DFT results

Calculations on Sb substituting for Se in Se in P3121 (1 in 27) with r2SCAN+D3(BJ) (remark: doubtful: it includes the strain energy of another functional's geometry) yield a substitution energy of 0.20 eV. Calculations on a (100)-oriented surface of ordered Ba1.5Sr0.5Bi in Immm, no. 71 (8.0 Å film) with PBE yield a mean distance to the nearest neighbour of 3.600 Å, a distance between the film's outermost nuclei of 6.810 Å and a shortest distance between two atoms of 3.413 Å. With PBE, we obtain for Bi substituting for Zr (site 1 of 2) in Zr2GeSiO8 in I-4 (1 in 4) a lattice constant a of 4.882 Å, a lattice constant c of 10.86 Å, a mean distance from the doped site to its 8 nearest neighbours of 2.356 Å and a change in volume per atom of 3.471 %. Calculations on Al substituting for Si in VSiC2 in P3m1, no. 156 (1 in 9) with PBE (remark: doubtful) yield a net spin moment of the cell of 5.162 μB. With PBE+D3(BJ), we obtain for a (110)-oriented surface of ordered Mg0.75Zn0.25O in P4/mmm, no. 123 (6.4 Å film) (remark: doubtful: it includes the strain energy of another functional's geometry) a surface energy of 1.40 J/m². With PBEsol, we obtain for Hf5ZrNi3Pt3Ge6 in Pmm2 a formation energy of -0.88 eV per atom. Calculations on ordered CdS0.5Se0.5 in R3m, no. 160 with PET-OMAD-S+D3(BJ) (machine-learned potential) yield a volume of 25.6 Å³ per atom. In experiments on Zr (α, P63/mmc), the work function is 4.05 eV. Calculations on the (111) surface of Zr in Fm-3m (7.7 Å film) with r²SCAN yield a work function of 4.39 eV. With revPBE, we obtain for a (010)-oriented surface of PtIrGeSi in P21/m, no. 11 (7.2 Å film) a work function of 4.49 eV. Experiment gives undoped AlAs (F-43m) a band gap of 2.16 eV (298 K). With r²SCAN, we obtain for Zn substituting for Al in zinc-blende aluminum arsenide (1 in 16) a theoretical widest gap near the Fermi level of 1.752 eV and a theoretical gap between filled and empty levels of 0.000 eV. Calculations on Si substituting for As in ordered NbAs0.5P0.5 in Imm2, no. 44 (1 in 9) with optB88-vdW (remark: doubtful: it includes the strain energy of another functional's geometry) yield a substitution energy of 0.81 eV. With r²SCAN, we obtain for C substituting for N (site 1 of 3) in ordered Hf0.75Zr0.25N in Pmmm, no. 47 (25% C) a lattice constant a of 3.229 Å, a lattice constant b of 4.554 Å, a lattice constant c of 6.461 Å, a mean distance from the doped site to its 6 nearest neighbours of 2.268 Å and a change in volume per atom of 2.128 %. With PBE0@PBE, we obtain for a (100)-oriented surface of BiNaSSe in Pmn21, no. 31 (4.2 Å film) an ionization energy of 5.21 eV. Calculations on a (0001)-oriented surface of ω-hafnium (16.2 Å film) with PBE (remark: doubtful: it includes the strain energy of another functional's geometry) yield a surface energy of 1.65 J/m². With PBE, we obtain for a (100)-oriented surface of TaSiAs in P4/nmm, no. 129 (7.0 Å film) a theoretical band gap of 0.00 eV. As measured, ZrO2 (P42/nmc) has a band gap of 5.8 eV (tetragonal). With r²SCAN, we obtain for t-zirconia a theoretical widest gap near the Fermi level of 4.584 eV and a theoretical gap between filled and empty levels of 4.584 eV. Calculations on the niobium tungsten carbide Nb3W3C5 in Cm, no. 8 with PBE yield a density of states within about 0.4 eV of the Fermi level of 0.420 states/eV per atom. With PBE, we obtain for a (100)-oriented surface of strontium palladium arsenide SrPd2As2 in P4/nmm, no. 129 (9.0 Å film) a surface energy of 0.70 J/m². With MACE-MPA-0 (machine-learned potential), we obtain for Al substituting for Si (site 2 of 2) in Pd2Si (palladium silicide) in P31m, no. 157 (1 in 9) a substitution energy of -0.14 eV. Calculations on a (11-20)-oriented surface of strontium aluminum tin hydride SrAlSnH in P3m1, no. 156 (6.7 Å film) with r²SCAN yield a distance between the film's outermost nuclei of 6.307 Å and a shortest distance between two atoms of 1.657 Å. As measured, the (110) surface of ZnTe (F-43m) has an ionisation energy of 5.75 eV ((110) face). With HSE06@PBE, we obtain for a (110)-oriented surface of ZnTe (zinc telluride) in F-43m, no. 216 (6.4 Å film) an ionization energy of 5.62 eV. Calculations on ordered Pb2Si0.5Ge0.5 in P4/mmm, no. 123 with PBE yield a lattice constant a of 5.071 Å, a lattice constant c of 7.154 Å, a density of 8.389 g/cm³, a mean distance to the nearest neighbour of 3.085 Å and a shortest distance between two atoms of 3.076 Å. Calculations on intermetallic HfZrMo2W2 in Imm2, no. 44 with r²SCAN yield a density of states within about 0.4 eV of the Fermi level of 0.484 states/eV per atom. Calculations on ordered Rb0.25Na0.75F in Pm-3m, no. 221 with AM05 yield a volume of 16.3 Å³ per atom.